At the HSE06@PBE level, an ultrathin sheet of 2H-tungsten ditelluride (N = 4 layers) shows an EA of 3.45 eV. According to MACE-MPA-0 (machine-learned potential), a (110)-oriented HfWCo surface [Fmmm] (t_film = 8.5 Å) has an E_surf of 2.25 J/m2. At the PBE level, SrPbTi2O6 [Fm-3m] shows a theoretical density of 6.527 g cm⁻³, a mean nearest-neighbor separation of 2.142 Å, a unit cell dimension a of 7.911 Å, an average distance between Sr and its 12 nearest neighbours of 2.797 Å and an average distance between Pb and its 12 nearest neighbours of 2.797 Å. At the PET-MAD-S 1.6 (machine-learned potential) level, a (001)-oriented pyrite-type platinum diantimonide surface [Pa3̄] (t_film = 12.9 Å) shows an E_surf of 0.92 J/m2. According to PBEsol, the (11-20) surface of MgIn2HfO6 [P-3m1] (5.2 Å film) has an ionization potential of 5.56 eV. According to PBEsol, the (001) surface of Rh [Fm-3m] (3.8 Å film) has a mean density of states in a window of roughly ±0.2 eV centred on EF of 2.254 states/eV per atom. In experiments on LiZnP (F-43m), the volume is 16.08 Å³/atom (diffraction). According to LDA, lithium zinc phosphide (LiZnP) [F4̄3m] has a volume of 14.6 Å3/atom. According to r²SCAN+rVV10, an ultrathin sheet of manganese phosphorus trisulfide (MnPS₃) [C2/m] (1 monolayer) (remark: not the ground state) has an EA of 4.84 eV.